1. CoNi$_3$Si$_8$ (space group #65), under uniaxial strain of +3% in the [010] direction: GGA-PBEsol lattice constant a 7.504 Å, b 10.99 Å, unit-cell edge length c 3.750 Å, D$_{calc}$ 4.938 g/cm3, average nearest-neighbor distance ⟨d$_{NN}$⟩ 2.307 Å, shortest Co–neighbor distance in the first coordination shell 2.294 Å
2. Bi$_2$RuFeO$_6$ (space group #146): LDA+U DOS near E$_F$ (about ±0.2 eV) 0.668 states/eV per atom, spin polarization near E$_F$ -2.94 %, maximum local spin moment 3.985 μB
3. GeSSe (space group #156): PBE+D3(BJ) bulk modulus 40 GPa
4. ordered Sn$_{0.75}$Ge$_{0.25}$O$_2$ (space group #148): rigid-ion Morse (force field) softest optical mode frequency at q = 0 (negative if unstable) 121.0 cm^-1
5. ordered Ge$_{0.5}$Si$_{0.5}$O$_2$ (space group #65): HSE03 computed E$_g$ (direct) 4.383 eV
6. BaPtSb (space group #187): GGA-PBEsol (remark: doubtful) unit-cell edge length c 4.842 Å; vs measured: a = 4.535, c = 4.884 Å
7. InGaAsSb (space group #156): DFT-LDA lattice constant a 4.246 Å, unit-cell edge length c 7.062 Å, D$_{calc}$ 5.741 g/cm3, average nearest-neighbor distance ⟨d$_{NN}$⟩ 2.580 Å, shortest In–neighbor distance in the first coordination shell 2.602 Å, maximum first-shell In–neighbour separation r$_{max}$ 2.703 Å
8. pre-perovskite PTO (space group #87), under biaxial strain of +3% in the (001) plane, other dimensions fixed: GGA-PBE computed E$_{gap}$ 2.45 eV
9. CoCuAl2 (space group P4/mmm), at 5 GPa: GGA-PBE volume per atom 12.1 Å³ per atom
10. SnSTe, sheet, ε$_{biax}$ = +0.5% in plane: GGA-PBE (remark: doubtful) DOS near E$_F$ (about ±0.2 eV) 0.237 states/eV per atom
11. Pt$_7$Sb (space group #225): GGA-PBEsol D$_{calc}$ 19.72 g/cm3, average nearest-neighbor distance ⟨d$_{NN}$⟩ 2.808 Å, lattice constant a 7.942 Å, mean Sb-site bond distance (CN = 12) 2.808 Å
12. aluminum phosphide (space group #216), in the unit cell of AlAs: GW (G0W0 from PBE) computed E$_{gap}$ 2.52 eV; vs measured: unstrained AlP (F-43m): band gap 2.45 eV (300 K, indirect)
13. BaMoP$_2$O$_8$ (space group #12), under biaxial strain of -1% in the (001) plane: GGA-PBEsol volume per atom 14.1 Å³ per atom; vs measured: unstrained BaMoP2O8 (C2/m): volume 14.06 Å³/atom (diffraction)
14. ScInYGaN4 (space group P2/m), -0.8% uniaxial strain along [100]: GGA-PBEsol lattice constant a 5.599 Å, b 3.213 Å, unit-cell edge length c 5.666 Å, D$_{calc}$ 6.475 g/cm3, average nearest-neighbor distance ⟨d$_{NN}$⟩ 2.212 Å, shortest In–neighbor distance in the first coordination shell 2.229 Å
15. InCu$_3$O$_2$ (space group #166): SevenNet-0 (machine-learned potential) (remark: doubtful: it relaxed to a cell whose proportions differ from the given one's by over 8%) volume per atom 14.7 Å³ per atom
16. ScInSi$_2$O$_7$ (space group #5), shear strain of +1.5% between the [010] and [001] directions: GGA-PBEsol average nearest-neighbor distance ⟨d$_{NN}$⟩ 1.719 Å, shortest O–neighbor distance in the first coordination shell 1.621 Å, maximum first-shell O–neighbour separation r$_{max}$ 1.648 Å
17. ordered PbS$_{0.5}$Se$_{0.5}$, sheet, ε$_{biax}$ = +1% in plane: HSE computed E$_g$ (direct) 1.878 eV
18. CdZn$_5$S$_3$Se$_3$ (space group #8), under biaxial strain of +3% in the (100) plane: DFT-LDA maximum first-shell Se–neighbour separation r$_{max}$ 2.580 Å, ε$_{zz}$ (z normal to the (100) plane) -2.002 %
19. In2S3, sheet: HSE06@PBE conduction band minimum below the vacuum level 5.63 eV
20. L12 Pd$_3$Sn (space group #221), under uniaxial strain of +0.5% in the [111] direction: rev-vdW-DF2 softest optical mode frequency at q = 0 (negative if unstable) 105.4 cm^-1
21. Ga$_3$AlP$_2$Sb$_2$ (space group #25): GGA-PBEsol volume per atom 24.2 Å³ per atom
22. 3R-MoS2 (space group R3m), +1.2% uniaxial strain along [11-20]: GFN1-xTB (tight binding) (remark: doubtful: it relaxed to a cell whose proportions differ from the given one's by over 8%; without LO-TO splitting) highest phonon wavenumber at q = 0 (without LO–TO splitting) 400 cm^-1; vs measured: unstrained MoS2 (P63/mmc): highest zone-centre phonon 470 cm⁻¹ (300 K, infrared reflectivity)
23. B$_3$AlN$_2$Sb$_2$ (space group #156): HSE computed E$_{gap}$ 0.00 eV
24. MoCoAl$_2$ (space group #123): MACE-MPA-0 (machine-learned potential) Voigt–Reuss–Hill shear modulus 67.76 GPa, Young's modulus (Voigt–Reuss–Hill average) 179.7 GPa, single-crystal elastic constant C11 254.6 GPa, single-crystal elastic constant C12 133.8 GPa, single-crystal elastic constant C13 143.5 GPa, single-crystal elastic constant C33 202.6 GPa
25. Cu2GaAlO4 (space group P-3m1), +0.5% uniaxial strain along [11-20]: DFT-LDA average electron effective mass 0.55 m₀
26. MoW$_2$ (space group #164), in the unit cell of TiW$_2$: GGA-PBEsol average nearest-neighbor distance ⟨d$_{NN}$⟩ 2.719 Å, mean Mo-site bond distance (CN = 8) 2.725 Å
27. In$_2$Al$_8$P$_5$Sb$_5$ (space group #8): r²SCAN harmonic average of the effective mass of holes over crystal directions 0.328 m₀
28. ScIn2GaN4 (space group P3m1), at 10 GPa: GGA-PBE (remark: doubtful) total (electronic + ionic) dielectric constant 12.2
29. Na$_2$MgSiO$_4$ (space group #20), in the unit cell of Na$_2$CdSiO$_4$: LAK computed E$_{gap}$ 3.76 eV
30. ordered SnS$_{1.25}$Se$_{0.75}$, sheet: HSE computed E$_{gap}$ 1.68 eV
31. Sc$_2$In$_3$AlN$_6$ (space group #38), under uniaxial strain of -1.5% in the [010] direction: GGA-PBEsol computed E$_{gap}$ 1.24 eV
32. Sn2GeSeTe2 (space group P-3m1): GGA-PBE (remark: without LO-TO splitting) highest phonon wavenumber at q = 0 (without LO–TO splitting) 150 cm^-1